Crystal  Symmetry  Method  Remark  Result  experiment
elpasolite CoKCs2F6  -  r2SCAN+U  -  E_form -2.78 eV/atom  -
BiLaO2Se  #107  r2SCAN+rVV10  -  E_form -2.28 eV/atom  -
RbCsGeF4  #62  r2SCAN+rVV10  -  E_form -2.73 eV/atom  -
MgLi5Si2  #115  r2SCAN meta-GGA  -  r2SCAN electron-phonon resistivity at 300 K in the lowest-resistivity direction 16.30 uOhm cm; resistivity anisotropy ρ_max/ρ_min (r2SCAN) 1; phonon contribution to the resistivity at 77 K (Ziman formula, r2SCAN meta-GGA) 1.58 uOhm cm; phonon-limited TCR at 300 K 0.41 % per K; Drude momentum relaxation time at T = 300 K calculated with r²SCAN 15.5 fs; r2SCAN plasma frequency 4.40 eV  -
AuEr3GeS7  #173  DFT (PBEsol)  -  V/N 19.6 Å³/atom  -
Be8P2Se5  #137  HSE06 hybrid DFT  -  calculated energy gap 1.72 eV  -
Cu4Li3S4  #10  r2SCAN+rVV10  -  calculated energy gap 0.00 eV  -
LaOS  #12  derived from G₀W₀@r2SCAN  -  calculated G0W0 band gap 3.87 eV  LaOS (Cmce): band gap 2.56 eV (powder, diffuse reflectance)
UBaNa2OS4  #83  r2SCAN meta-GGA  without LO-TO splitting  highest phonon wavenumber at q = 0 (without LO–TO splitting) 478 1/cm  -
LaTeBr  #59  r2SCAN meta-GGA  -  ion-clamped dielectric constant 5.17  -
MoNbCsO6  #9  r2SCAN, for one domain at 0 K  -  magnitude of d33 along [001] 8.2 pC/N  -
K3CuAu2As2  C2/m  r2SCAN+rVV10  -  D_calc 5.88 g/cm3; energy relative to the most stable decomposition products -7 meV atom⁻¹; cohesive energy 3.08 eV/atom  -
rutile-type CrO2  -  DFT-LDA  -  TDDFT absorption depth at 30.4 nm 17.5 nm; TDDFT absorption depth at 58.4 nm 6.0 nm; TD-DFT reflectivity R at λ = 30.4 nm 0.75 %; TD-DFT reflectivity R at λ = 58.4 nm 13.1 %; absorption length ratio L_abs(30.4 nm)/L_abs(58.4 nm) 2.9  -
YThSb2Te2  P4mm  r2SCAN, intrinsic part, bands filled at 300 K  -  r2SCAN SHC -226 ħ/e S/cm; σSH (r2SCAN, spin ∥ spin current) 301 ħ/e S/cm  -
Li2Br3(ClO4)  P2  HSE06 hybrid DFT  -  calculated energy gap 3.47 eV  -
TlSbO2  #99  HSE06 hybrid DFT  -  calculated smallest direct gap 2.76 eV; D_calc 7.39 g/cm3; energy relative to the most stable decomposition products 104 meV atom⁻¹  -